First-principles data

Nb3Te2 (No. 139) by HSE06+D3(BJ) → theoretical band-gap energy 0.0 eV
CoNi2Cu (No. 139), (100) surface plane, 7.0 Å thick film by LDA → net magnetic moment μ 0.7 μ_B/atom
MnFeBr4 (No. 166), neutral V_Fe, 24-atom simulation cell, with respect to the elemental phases by r²SCAN+rVV10 (remark: doubtful: the run may have ended in a false, metastable or unconverged electronic or spin state) → defect formation energy 0.7 eV
RuAl2 (No. 70), (001) surface plane, 4.4 Å thick film by HSE06 → work function Φ 4.4 eV
Sc4Te4Se (No. 12), (110) surface plane, 11.3 Å thick film by r²SCAN+SOC (remark: doubtful: it includes the strain energy of another functional's geometry) → surface energy 1.0 J m⁻²
rhombohedral LaAlO3 (R-3c) by r²SCAN → unit cell dimension a 5.368 Å, cell length c 13.11 Å [experiment: a = 3.79 Å (rhombohedrally distorted perovskite, pseudo-cubic cell)]
Ru3Co (P63/mmc), (0001) surface, 6.2 Å film by MS0 → work function Φ 5.1 eV
U2N2Te (I4/mmm) by PBEsol+SOC → D(E) averaged from about 0.2 eV below to about 0.2 eV above EF 1.560 states/eV per atom, largest local magnetic moment (spin contribution) 1.573 Bohr magnetons, magnitude of the largest atomic orbital magnetic moment 1.749 Bohr magnetons
V2CoNiSi2 (No. 166) by PET-OMat-S (machine-learned potential) (remark: doubtful: it relaxed to a cell whose proportions differ from the given one's by over 8%; without LO-TO splitting) → highest-frequency Γ mode without LO–TO splitting 341 cm-1
Rb2ZrBr6 (No. 225), (111) surface plane, 6.1 Å thick film by GGA-PBEsol → ionisation energy 6.4 eV
Li2MnF5 (No. 15) by r²SCAN → unit cell dimension a 9.916 Å, lattice parameter b 4.945 Å, cell length c 7.379 Å [experiment: a = 10.016, b = 4.948, c = 7.408 Å (on the paper's own axes)]
KMgSbCl6 (P312), (11-20) surface, 6.7 Å film by HSE06 → ionisation energy 8.0 eV
Ta4RhCo (P4/mcc) by HISS → D(E) averaged from about 0.4 eV below to about 0.4 eV above EF 0.595 states/eV per atom
Ca3Cu4Si2 (No. 12) by optB88-vdW → D(E) averaged from about 0.4 eV below to about 0.4 eV above EF 0.460 states/eV per atom
Sc2NiGa (No. 123) by GGA-PBEsol → bulk elastic modulus 101 GPa
Ta3Nb4Mo (No. 229) by GGA-PBEsol → bulk elastic modulus 202 GPa
breyite (calcium metasilicate), Sn_Si (site 1 of 3), site fraction 1/6 by r²SCAN → substitutional energy 5.4 eV
chalcopyrite ZnSnP2 (I-42d), Mo substituting for Zn, 1 in 8 by GGA-PBEsol → theoretical HOMO-LUMO energy gap ΔEHL 0.000 eV
PdAu3In3Sn3 (No. 156), neutral V_In (next to 1 Au, 3 Pd and 6 Sn), 30-atom simulation cell, with respect to the elemental phases by GGA-PBEsol → defect formation energy 1.4 eV
Zr5Zn4Ga (No. 123) by PET-MAD-S 1.6 (machine-learned potential) → modulus of rigidity (Hill average) 27.88 GPa, isotropic Young's modulus in the Voigt–Reuss–Hill (VRH) scheme 76.85 GPa, second-order elastic constant C11 129.4 GPa, second-order elastic constant C12 89.53 GPa, second-order elastic constant C13 98.75 GPa, second-order elastic constant C33 115.0 GPa
lanthanum dititanate (No. 12), (110) surface plane, 17.3 Å thick film by r²SCAN → surface energy 0.8 J m⁻²
SrIrZnO5 (No. 15), neutral V_O (site 2 of 3), 32-atom simulation cell, with respect to the elemental phases by r²SCAN+D3(BJ) (remark: doubtful: it includes the strain energy of another functional's geometry) → defect formation energy 2.7 eV
Y2Pt4InAl (P-3m1) by GGA-PBEsol → volume per atom 19 A^3/atom
CoPtNi2 (No. 139), (100) surface plane, 3.6 Å thick film by PET-OMat-S (machine-learned potential) → surface energy 2.2 J m⁻²
RhPdZnGa (No. 99) by GGA-PBEsol → second-order elastic constant C13 165.0 GPa, second-order elastic constant C33 228.2 GPa, second-order elastic constant C44 88.06 GPa, VRH Poisson's ratio 0.370
Pb3SnS4 (P21/m), (010) surface, 10.3 Å film by HSE06 → theoretical band-gap energy 1.4 eV
La2Pd3AuP4 (No. 21), Se_P (site 2 of 3), site fraction 1/12 by GGA-PBEsol → D(E) averaged from about 0.4 eV below to about 0.4 eV above EF 0.375 states/eV per atom
Fr2TlAlF6 (No. 225), (110) surface plane, 12.9 Å thick film by HSE06 → conduction band minimum below the vacuum level 1.6 eV
Pt4NiCo5 (No. 65) by PET-OMat-S (machine-learned potential) → E_form -0.1 eV/atom
VCo3 (R-3m), (0001) surface, 8.0 Å film by GGA-PBEsol (remark: doubtful) → surface energy 2.9 J m⁻²
cadmium metaniobate (No. 38) by r²SCAN (remark: doubtful) → directional harmonic mean hole mass ⟨1/mh*⟩⁻¹ 2.695 m_e
BeZn3Te2S2 (No. 35) by HSE06 (remark: doubtful) → directional harmonic mean hole mass ⟨1/mh*⟩⁻¹ 0.349 m_e